First-principles data

| formula | symmetry | system | observed | method | result |
|---|---|---|---|---|---|
| hexagonal magnesium telluride | P6_3mc | +3% uniaxial strain along [11-20] | unstrained MgTe (F-43m): band gap 3.6 eV | GW (G₀W₀@PBE) | computed minimum direct band gap 3.566 eV |
| antiperovskite Mn3AlC | Pm-3m | on the lattice of Mn3GaC | - | r2SCAN+rVV10 | computed energy band gap 0.00 eV |